{"formula": "copper zinc zirconium selenide Cu2ZnZrSe4", "sg": "I-42m, no. 121", "xc": "PBEsol", "effective mass of electrons [m0]": 0.60}
{"formula": "HfNbVTiO8", "sg": "Pmmm, no. 47", "xc": "r2SCAN", "electronic DOS in a window of about ±0.4 eV centered on the Fermi energy [states/eV per atom]": 0.262, "spin polarization near EF [%]": 62.48, "largest local magnetic moment (spin contribution) [μ_B]": 1.291}
{"formula": "tantalum niobium nitride TaNbN2", "sg": "P-6, no. 174", "xc": "PET-OMat-S (machine-learned potential)", "enthalpy of formation [eV/atom]": -1.14}
{"formula": "zirconium tin selenide Zr2SnSe6", "case": "two-dimensional crystal", "xc": "BLYP", "remark": "doubtful: the gap is so narrow that the bands may be crossed or inverted", "calculated smallest direct gap [eV]": 0.495}
{"formula": "manganese telluride", "sg": "P63/mmc, no. 194", "case": "+3.6% biaxial strain in the (0001) plane", "xc": "PBE", "net spin moment [Bohr magnetons per atom]": 0.00}
{"formula": "Hg4TeO7", "sg": "F-43m", "xc": "SevenNet-l3i5 (machine-learned potential)", "c11 [GPa]": 79.02, "c12 [GPa]": 69.56, "c44 [GPa]": -6.35}
{"formula": "strontium indium nickel oxide SrInNiO4", "sg": "Pnma, no. 62", "xc": "r2SCAN", "largest local magnetic moment (spin contribution) [μ_B]": 1.930}
{"formula": "WSeTe", "sg": "P63mc, no. 186", "xc": "r2SCAN", "calculated smallest direct gap [eV]": 1.498}
{"formula": "In2TeSe", "case": "two-dimensional crystal, +2.25% biaxial strain in its plane", "xc": "PET-OMat-S (machine-learned potential)", "softest optical mode frequency at q = 0 (negative if unstable) [1/cm]": 33.77}
{"formula": "titanium niobium nitride Ti2NbN3", "sg": "C2/m, no. 12", "case": "-1% biaxial strain in the (001) plane", "xc": "MACE-MPA-0 (machine-learned potential)", "E_strained − E_unstrained [meV per atom]": 2.361, "mean in-plane stress σ∥ (positive = tensile) [GPa]": -3.838}
{"formula": "Ni3N", "sg": "P6322", "xc": "PBE", "average volume per atom [Å^3/atom]": 9.9}
{"formula": "tungsten molybdenum oxide W2MoO9", "sg": "Cmmm, no. 65", "xc": "PBEsol", "longest W bond length in the first coordination shell [Å]": 1.908}
{"formula": "gallium aluminum antimonide GaAl2Sb3", "sg": "Cc, no. 9", "xc": "PBEsol", "enthalpy of formation [eV/atom]": -0.11}
{"formula": "Sb3AlAs4", "sg": "Pmm2", "xc": "r2SCAN", "remark": "doubtful: it includes the strain energy of another functional's geometry", "enthalpy of formation [eV/atom]": -0.03}
{"formula": "zirconium germanate", "sg": "P21, no. 4", "xc": "r2SCAN", "average volume per atom [Å^3/atom]": 10.6, "lab value": "ZrGeO4 (I41/a): volume = 10.41 Å³/atom (diffraction)"}
{"formula": "In7NP3As3", "sg": "Imm2, no. 44", "xc": "SevenNet-l3i5+D3(BJ) (machine-learned potential)", "remark": "without LO-TO splitting", "highest-frequency Γ mode without LO–TO splitting [1/cm]": 384}